At the r²SCAN level, orthorhombic GdAgTi₂O₆ (space group Pmn2₁, no. 31) shows a modulus of rigidity of 56 GPa and a tensile modulus of 150 GPa. According to HSE, triclinic CsCN₃ (space group P1̄, no. 2) has a formation enthalpy of -0.14 eV atom⁻¹. At the HSE06+D3 level, monoclinic RaGeAs₂ (space group P2₁/c, no. 14) shows a formation enthalpy of -0.65 eV atom⁻¹. According to a learned potential, on a structure that the potential relaxed and DFT didn't, rhombohedral Sc₃Ga₄O₁₀ (space group R3̄m, no. 166) has a volume of the MLFF-optimized structure without DFT optimization of 11.45 Å³/atom, an energy of formation ΔEf from a machine-learned interatomic potential at the geometry optimized with that potential rather than DFT of -2.877 eV atom⁻¹ and an energy relative to competing phases from a machine-learning potential, on a geometry optimized with the potential but not with DFT of 103 meV/atom. At the r²SCAN level, monoclinic Y₄ZrIr₂(111) surface (space group C2/c, no. 15) shows a surface formation energy of 1.23 J/m2. According to Boltzmann equation in r2SCAN, wurtzite AlN (space group P63mc) has a fraction of the phonon thermal conductivity carried by interband tunneling at room temperature (r2SCAN BTE) of 0.00 %, a r2SCAN Boltzmann-transport lattice thermal conductivity anisotropy (highest/lowest direction) at room temperature of 1.11, a 300 K lattice thermal conductivity (LTC) in the lowest-κ direction from r2SCAN Boltzmann transport calculations of 308.63 W m-1 K-1, a r2SCAN BTE mode-averaged phonon linewidth normalized by frequency at room temperature of 0.20 %, a mean κ_lat at room temperature obtained by solving the phonon Boltzmann equation with r2SCAN force constants of 330.71 W m-1 K-1 and a direction-averaged κL (r2SCAN, 300 K, 20 nm grains) of 36.3 W m-1 K-1. In experiments on AlN (P63mc), the thermal conductivity is 170 W/(m K) (packaging material). At the phonons at Γ and the response to a field (r2SCAN+U+rVV10) level, monoclinic Cd₂Ni₃O₈ (space group C2/m, no. 12) (temperature: 600, bands: hse06, carriers: holes, doping: 19) shows a low-frequency dielectric constant used as input to AMSET of 12.5 and an effective polar optical phonon energy of 46 meV. According to r²SCAN, KLa2Ga3Ge5As4O2 (space group Pm) has a largest eigenvalue of κ_lat (r2SCAN, phonon BTE, T = 300 K) of 8.22 W m-1 K-1. According to Boltzmann equation in r2SCAN+rVV10, with Mo's mass set to 183.8, hexagonal Mo₂Se₃S (space group P6̄m2, no. 187) (temperature: 300, mass of: Mo, mass: 183.8) has a directionally averaged κL at room temperature from the r2SCAN phonon BTE with one element's mass altered of 35.26 W m-1 K-1, a maximum directional κL at room temperature from the r2SCAN phonon Boltzmann transport equation with one element's mass modified of 52.30 W m-1 K-1, a minimum over directions of the lattice thermal conductivity κl at room temperature from r2SCAN Boltzmann transport with mass substitution on one element of 1.18 W m-1 K-1, a lattice thermal conductivity anisotropy κ_max/κ_min at room temperature with one element's mass changed (BTE, r2SCAN) of 44.20, a κ_lat (avg., isotopically pure, 300 K, r2SCAN-BTE, mass of one element modified) of 47.54 W m-1 K-1 and a mean fractional linewidth ⟨Γ/ω⟩ at room temperature from the phonon BTE (r2SCAN, one element assigned a different mass) of 0.23 %. According to HSE, WMoSe2S2 (space group P-6m2) has a theoretical Eg^dir of 0.93 eV. When WMoSe2S2 (alloy, P63/mmc) is measured, the optical gap is 1.74 eV (nanostructure, UV-Vis absorbance). According to GGA-PBEsol, cubic Li₁₂MgZn₁₂In₄Ge₁₆(110) surface (space group I4̄3m, no. 217) has a surface formation energy of 0.59 J/m2. According to r2SCAN, Reuss's bound at 300 K, Li4RuGa2 (space group R-3m) has a r2SCAN Reuss-averaged bulk modulus at room temperature of 23.7 GPa. According to r²SCAN, AlB2-type TiB₂ has a density of 4.52 g/cm3, a formation energy with respect to competing phases of -259 meV/atom, an atomisation energy per atom of 6.79 eV atom⁻¹ and a density of states at the Fermi energy of 0.12 per eV per atom. Experimentally, it has a density of 4.5 g/cm³ (whisker) and a cohesive energy of 1860 kJ/mol. At the r²SCAN level, Zn₂SiO₄ phase II (temperature: 300) shows a largest eigenvalue of κ_lat (r2SCAN, phonon BTE, T = 300 K) of 11.06 W m-1 K-1, a κL (avg., isotopically pure, 300 K, r2SCAN-BTE) of 10.78 W m-1 K-1, a 4ph scattering rate Γ_4ph normalised by the total rate for heat-carrying modes at room temperature (BTE with r2SCAN force constants) of 6.2 %, a phonon mean free path at 50% cumulative lattice thermal conductivity at room temperature (BTE, r2SCAN) of 79.8 nm, a κ_lat along the a axis at room temperature from the phonon Boltzmann equation in r2SCAN of 10.25 W m-1 K-1 and a κ_lat,b (300 K, BTE, r2SCAN) of 10.25 W m-1 K-1. At the strained cells' stresses (r2SCAN) level, Au3Ge2Si3P6 (space group I-43m) (temperature: 900, bands: hse06, carriers: holes, doping: 19) shows an AMSET input longitudinal modulus of 156 GPa. At the r2SCANh, of the electrons alone, at long wavelengths level, orthorhombic KHI₂ (space group Pmmn, no. 59) shows a Δn of 0.354 and an index of refraction (n) of 1.667. At the r²SCAN level, monoclinic LiGaO₂ (space group Cm, no. 8) shows a formation enthalpy of -2.19 eV atom⁻¹. At the the Bethe-Salpeter equation for an X-ray absorption spectrum (on r2SCAN's bands) level, K4Hf2(O2)F10 (space group Pnnm) shows a BSE absorption cross-section at the first O K-edge peak of 6.01 Mb. According to PBEsol+U+V, orthorhombic GdMn₂O₅ (space group Pbam, no. 55) (element: Mn) has a mean Hubbard parameter U from linear-response calculations of 7.26 eV, a mean linear-response V (metal–ligand) of 1.13 eV and a PBEsol+U+V d-orbital weight at the VBM of 10 %. At the r2SCAN+U level, orthorhombic MgBeTi₂V₂O₈ (space group C222₁, no. 20) (gap: own, wavelength: 589, thickness: 30) shows a theoretical absorption onset relative to the band gap of 0.04 eV, a theoretical Kane parameter Ep for the transition across the lowest direct bandgap of 0.02 eV, a n(589 nm) of 2.69 and a birefringence (λ = 589 nm) of 0.477. According to HSE, Rb2RuNOF5 (space group I4mm) has a theoretical Eg^dir of 3.54 eV. At the r2SCAN with the coupling to phonons level, trigonal BaPr₂Se₃ (space group P3̄m1, no. 164) shows a r2SCAN Sommerfeld coefficient of 7.89 mJ/(mol K²). According to r²SCAN, cubic MgIn(331) surface (space group Fd3̄m, no. 227) has a surface formation energy of 0.60 J/m2. At the GGA-PBEsol level, cubic Sc₃SnB (space group Pm3̄m, no. 221) shows a modulus of rigidity of 73 GPa and a tensile modulus of 172 GPa. At the HSE06+D3 level, rhombohedral WMo₂Se₂S₄ (space group R3m, no. 160) shows a total magnetic moment per atom of 0.00 μB/atom. At the revTPSS level, YZnGa (space group P63mc) shows a cell volume per atom of 19.5 Å³/atom. According to r2SCAN+rVV10, rhombohedral Lu₂SbTe (space group R3̄m, no. 166) has a total magnetic moment per atom of 0.00 μB/atom. At the GGA-PBEsol level, the (0001) surface of LiMg6B2 (space group P-6m2) shows a surface formation energy of 0.43 J/m2. According to r²SCAN, HfTiN2 (space group P63/mmc) has a cell volume per atom of 10.5 Å³/atom. According to r2SCAN+rVV10, tetragonal KNaCuAsS₄ (space group I4̄, no. 82) has a total magnetic moment per atom of 0.00 μB/atom. According to r²SCAN, beta-Y₂Si₂O₇ (space group C2/m, no. 12) (temperature: 300) has a lattice thermal conductivity along the c axis at room temperature (BTE, r2SCAN) of 8.28 W m-1 K-1 and a lattice heat conductivity over linear thermal expansivity (λ_lat/α) at room temperature with the r2SCAN functional of 4.82 MW/m. In experiments on it, the thermal conductivity is 5.4 W/(m K) (295 K). According to r²SCAN, hexagonal Sc₂InC (space group P6₃/mmc, no. 194) has a cell volume per atom of 18.6 Å³/atom.